Simulation summary

We ran DFT-LDA on the (11-20) surface plane of ZnSnSbBi in R3m, No. 160 (4.5 Å thick film) and found that its electron affinity is 4.34 eV.

When the (11-20) surface plane of TlAsTe2 in R3m, No. 160 (8.3 Å thick film) is calculated with BEEF-vdW (remark: doubtful: it includes the strain energy of another functional's geometry), the surface energy is 0.17 J/m2.

We ran HSE06 hybrid DFT on the (10-10) surface plane of YPd2Sn in P6_3/mmc, No. 194 (11.8 Å thick film) and found that its work function is 3.52 eV.

We ran BEEF-vdW on HfAu4Hg in C2/m, No. 12 (remark: doubtful: it relaxed to a cell whose proportions differ from the given one's by over 8%) and found that its density of states within about 0.4 eV of the Fermi level is 0.351 states/eV per atom.

We ran r2SCAN meta-GGA on fergusonite LaNbO4 (remark: doubtful: this method may have relaxed the cell to another structure than the given one) and found that its calculated widest gap near the Fermi level is 4.586 eV and its calculated gap between filled and empty levels is 4.586 eV. Measurements on it find a band gap of 4.35 eV (monoclinic fergusonite, powder, UV-vis diffuse reflectance).

We ran PBEsol+DMFT on the (11-20) surface plane of Ti3Cu4Al2 in P-3m1, No. 164 (6.4 Å thick film) and found that its calculated band gap is 0.00 eV.

We ran PET-OMat-S (machine-learned potential) on MgCe6Sn in P4/mmm and found that its volume is 27.8 Å³/atom.

We ran HISS on Fe6Ge2P in P-62m and found that its density of states within about 0.4 eV of the Fermi level is 0.293 states/eV per atom, its spin polarisation near the Fermi level is -10.39 % and its largest spin moment on one atom is 2.929 μB.

We ran optB88-vdW on Mg2GaSbN4 in Pmc2_1, No. 26 and found that its mean electron effective mass is 0.15 m_e.

When Ru3Sn7 in Im-3m is calculated with HSE12s, the calculated gap between filled and empty levels is 0.000 eV.

We ran r²SCAN+D3(BJ) on the neutral S vacancy (next to 2 Hf and 1 V) in HfVS2Se2 in Cm, No. 8 (pure-element reservoirs, 36-atom supercell) and found that its formation energy is 2.15 eV.

We ran rev-vdW-DF2 on YZnPS in R-3m (remark: without LO-TO splitting) and found that its highest zone-center phonon frequency is 296 cm-1.

We ran r2SCAN meta-GGA on the (100) surface plane of CsK2Au2 in Cmc2_1, No. 36 (7.7 Å thick film) and found that its density of states within about 0.2 eV of the Fermi level is 0.548 states/eV per atom.

When the neutral Sb vacancy (site 1 of 2) in Al6PAs3Sb2 in P3m1, No. 156 (pure-element reservoirs, 48-atom supercell) is calculated with GGA-PBEsol (remark: doubtful), the formation energy is 2.68 eV.

When the (100) surface of CaPd2Zn2 in I4/mmm (4.1 Å film) is calculated with r2SCAN meta-GGA, the density of states within about 0.2 eV of the Fermi level is 0.380 states/eV per atom.

When ScAg4 in I4/m is calculated with r2SCAN meta-GGA, the formation energy is -0.19 eV/atom.